PET-MAD-S 1.6 (machine-learned potential) gives AgTiMg₄ [No. 123] a K0 of 53 GPa.

r2SCAN+D3(BJ) gives Lu₄Ba₃O₉ [No. 155] ((0001) biaxial strain, ε = -1%) a calculated bandgap energy of 3.62 eV. In the lab, unstrained Lu4Ba3O9 (R3) shows a band gap of 5.64 eV (powder, diffuse reflectance).

DD-RSH-CAM gives KICl2 [P63/mmc] a calculated minimum direct band gap of 5.411 eV.

MS1 predicts that Sn3CdSSe3 [R3m] (remark: doubtful: the gap is so narrow that the bands may be inverted) has a directional harmonic mean hole mass ⟨1/mh*⟩⁻¹ of 0.299 m_e.

DFT-HSE06 predicts that La₃P₂O [No. 71] has a Debye temperature ΘD from the average sound velocity of 335.8 K.

DFT-PBEsol predicts that Sc6Sn2N [Fm-3m] has a lowest optical-branch frequency at the BZ center (negative for an imaginary mode) of 104.4 cm-1, an electron-phonon interaction constant lambda of 0.441 and a 300 K electron mean free path of 2.706 nm.

MACE-MPA-0 (machine-learned potential) gives Ti₃Zr₃Ge₂Sb [No. 189] a c44 of 95.68 GPa, a ν_VRH of 0.280, a polycrystalline longitudinal sound velocity of 5.895 km s⁻¹, a transverse wave speed cT in a polycrystalline solid of 3.261 km s⁻¹ and a Debye temperature ΘD from the average sound velocity of 406.7 K.

r2SCAN+D3(BJ)-ATM predicts that Sr₆GeO₈ [No. 225] (remark: doubtful: it includes the strain energy of another functional's geometry) has a formation enthalpy of -2.78 eV/atom.

MACE-MPA-0 (machine-learned potential) predicts that RhIrW₂ [No. 139] has a lowest optical-branch frequency at the BZ center (negative for an imaginary mode) of 98.44 cm-1.

DFT-r2SCAN gives ordered In₂.₅Ga₀.₅S₄ [No. 82] (at 8 GPa) a mean density of states in a window of roughly ±0.4 eV centred on EF of 0.170 states/eV per atom.

rev-vdW-DF2 gives MgCd2Zn3Se6 [Pmm2] (remark: doubtful: it includes the strain energy of another functional's geometry) a formation enthalpy of -0.73 eV/atom.

DFT-PBEsol predicts that BeHg2Cd2S5 [Imm2] has a formation enthalpy of -0.50 eV/atom.

DFT-HSE06 gives CaMg₃O₄ [No. 47] a calculated bandgap energy of 5.72 eV.

DFT-PBEsol gives Cu₅Nb [No. 216] a K0 of 180 GPa.

DFT-r2SCAN gives BiLa₃O₃ [No. 12] a calculated bandgap energy of 0.83 eV.

r2SCAN+D3(BJ) gives AlGaBeSe₄ [No. 82] ((001) biaxial strain, ε = -0.8%) a mean atomic volume of 21.9 A^3/atom.

DFT-r2SCAN gives AlSc₃N [No. 65] an electron-phonon interaction constant lambda of 0.285 and a 300 K electron mean free path of 4.899 nm.

DFT-PBEsol predicts that Cr₂Nb [No. 227] (fixed VCr₂ cell) has a mean density of states in a window of roughly ±0.2 eV centred on EF of 1.129 states/eV per atom and a maximum atom-resolved spin moment of 0.000 μ_B.

DFT-HSE06 predicts that ScNb2Zn [P4/mmm] has a formation enthalpy of 0.03 eV/atom.

OFR2 gives CoPt2Cu [Pmmm] a calculated bandgap energy of 0.00 eV.

DFT-HSE06 gives Mo₄TiNb [No. 35] a mean density of states in a window of roughly ±0.2 eV centred on EF of 0.626 states/eV per atom.

DFT-PBEsol gives PbSi3 [C2/m] (on the lattice of GeSi3) a mean density of states in a window of roughly ±0.2 eV centred on EF of 0.191 states/eV per atom.

r2SCAN+D3(BJ) predicts that Pt₂Hf₂Se₇Te [No. 6] has a density ρ of 8.304 g cm⁻³, a mean NN distance of 2.560 angstrom, a lattice constant a of 6.201 angstrom, a cell parameter along the b axis of 3.748 angstrom, a cell parameter along the c axis of 12.28 angstrom and a cell angle beta (conventional cell) of 90.21 degrees.

DFT-r2SCAN predicts that AuPO₄ [No. 82] has a mean atomic volume of 12.5 A^3/atom.